Calculations on 15R-SZn (+1.2% [11-20] uniaxial strain) with PBEsol yield a static dielectric constant κ of 9. Experiment gives unstrained SZn (F-43m) a static permittivity of 8.9 (300 K, oscillator fit to infrared reflectivity).

With PBEsol, we obtain for Al3SnTa4V4 (P2/m) a V/N of 16 Å^3/atom.

With HSE06, we obtain for Ag5Hf (P4/mmm) (+1% equibiaxial strain in (001)) a calculated Eg of 0.0 eV.

Calculations on Ruddlesden-Popper Ba2SnO4 (I4/mmm) (+4.5% shear strain between [001] and [100]) with HSE06+BSE yield a refractive index n at 589 nm with electron-hole interaction of 2.134.